DFT results

When barium lead hafnium oxide (BaPbHf2O6) in Fm-3m, No. 225 is calculated with SevenNet-l3i5 (machine-learned potential), the lowest q = 0 optical phonon frequency ν_opt (minus sign if imaginary) is -105.5 cm⁻¹.
When C16H8Br8GaS4Se8 in C2/c, No. 15 (-0.5% [001] uniaxial strain) is calculated with r2SCAN+D3(BJ), the N(E) within ~0.4 eV of EF is 0.069 states/eV per atom.
We ran DFT-PBEsol on the Pd-Al compound PdAl6 in P4/mmm, No. 123 and found that its N(E) within ~0.2 eV of EF is 0.413 states/eV per atom.
We ran DFT-PBEsol on magnesium nickel oxide (Mg4NiO5) in C2/m, No. 12 (parallel spin alignment) and found that its average volume per atom is 9 Å^3/atom.
When manganese silicide (MnSi) in Pm-3m, No. 221 is calculated with rMS-RPBEl, the average volume per atom is 11 Å^3/atom. Experimentally, MnSi (P213) has a volume of 11.84 Å³/atom (diffraction).
We ran DFT-r2SCAN on ytterbium silver phosphide (YbAg2P2) in P-3m1, No. 164 and found that its bulk modulus B0 is 83 GPa.
We ran BLYP on Pt6SiSb in P4/mmm, No. 123 and found that its E_form is -0.1 eV atom⁻¹.
When CoCuBr2I2 in P1, No. 1 is calculated with r2SCAN+rVV10, the net magnetization is 0.0 μ_B/atom.